Computed values

Ba2GdInSe5 [Cmc21] | r²SCANh (remark: in its own antiferromagnetic order) | net magnetic moment μ: 0.0 μB per atom
EuGa2Se4 [Fddd] | PBE0 | net magnetic moment μ: 0.0 μB per atom
spinel MnCr2S4 [Fd-3m] | PBE+D3 (remark: D3 may have made this false) | net magnetic moment μ: 0.1 μB per atom [measured: net moment = 0.176 μB/atom (roughly, in a non-collinear structure of the Yafet–Kittel type, at 1.8 K, by SQUID magnetometry, on a single crystal)]
Co3Al2Si3O12 garnet | BEEF-vdW (remark: in its own antiferromagnetic order) | net magnetic moment μ: 0.0 μB per atom
CaCuP2O7 [P21/c] | revPBE (remark: in its own antiferromagnetic order) | net magnetic moment μ: 0.0 μB per atom
Nd3Te4 [I-43d] | r²SCANh (remark: 4f moments left out) | net magnetic moment μ: 0.1 μB per atom
Eu3In2P4 [Pnnm] | r2SCAN | net magnetic moment μ: 2.3 μB per atom
AlV4S8 [F-43m] | PBE | net magnetic moment μ: 0.4 μB per atom
CrBr3 [R-3] | BLYP (remark: it relaxed far from the starting structure) | net magnetic moment μ: 0.8 μB per atom [measured: saturation moment per atom = 0.7125 μB (single crystal, 2 K, magnetometry)]
A15-type V3Ge | rev-vdW-DF2 | net magnetic moment μ: 0.0 μB per atom
La4Ni3O10 [Cmce] | PBE0 | net magnetic moment μ: 0.2 μB per atom
L21 Ni2TiIn | B3LYP | net magnetic moment μ: 0.2 μB per atom
iron pyroborate (Fe2B2O5) [P-1] | PBE+D3 (remark: D3 may have made this false; in its own antiferromagnetic order) | net magnetic moment μ: 0.0 μB per atom
layered LiVO2 [R-3m] | HSEsol (remark: in its own antiferromagnetic order) | net magnetic moment μ: 0.0 μB per atom
post-perovskite calcium iridate | r²SCAN+rVV10 (remark: in its own antiferromagnetic order) | net magnetic moment μ: 0.0 μB per atom [measured: saturation moment per atom = 0.008 μB (polycrystal, 5 K, SQUID magnetometry)]
NiTa2O6 [P42/mnm] | PBE+D3 (remark: in its own antiferromagnetic order) | net magnetic moment μ: 0.0 μB per atom
fluorite-type LaH2 [Fm-3m] | RPBE | net magnetic moment μ: 0.0 μB per atom
elpasolite cesium sodium iron chloride | r²SCANh (remark: in its own antiferromagnetic order) | net magnetic moment μ: 0.0 μB per atom
nickel phosphorus trisulfide (NiPS3) [C2/m] | B3LYP (remark: it relaxed far from the starting structure; in its own antiferromagnetic order) | net magnetic moment μ: 0.0 μB per atom
titanium dibromide (TiBr2) [P-3m1] | BEEF-vdW (remark: in its own antiferromagnetic order) | net magnetic moment μ: 0.0 μB per atom
bcc iron | vdW-DF2 | net magnetic moment μ: 2.2 μB per atom [measured: saturation moment per atom = 2.2 μB (bulk)]
alpha-Ce3Al | HSE06+D3 | net magnetic moment μ: 1.0 μB per atom
Ni2HfGa [Fm-3m] | optB86b-vdW | net magnetic moment μ: 0.0 μB per atom
cubic antiperovskite MgNi3C | optB86b-vdW | net magnetic moment μ: 0.0 μB per atom
CrCl3 [C2/m] | SCAN | net magnetic moment μ: 0.8 μB per atom [measured: CrCl3 (rhombohedral low-temperature phase, R-3): saturation moment per atom = 0.75 μB (in a saturating field, 2 K, magnetization)]
Ba2BiFeS5 [Pnma] | LAK (remark: in its own antiferromagnetic order) | net magnetic moment μ: 0.0 μB per atom
crednerite (CuMnO2) | HSEsol (remark: in its own antiferromagnetic order) | net magnetic moment μ: 0.0 μB per atom
triiron phosphide (Fe3P) [I-4] | PBEsol | net magnetic moment μ: 1.3 μB per atom [measured: saturation moment per atom = 1.35 μB]
L12 FeNi3 | revPBE+D3 | net magnetic moment μ: 1.2 μB per atom [measured: saturation moment per atom = 1.2 μB (Cu3Au type, 0 K, ordered state)]
ScNi2 [Fd-3m] | HSE06 | net magnetic moment μ: 0.0 μB per atom
HfRh3 [Pm-3m] | vdW-DF-cx | net magnetic moment μ: 0.0 μB per atom
nichromite (nickel chromite) | PBE+D3 (remark: D3 may have made this false) | net magnetic moment μ: 0.1 μB per atom [measured: saturation moment per atom = 0.0457 μB (spinel)]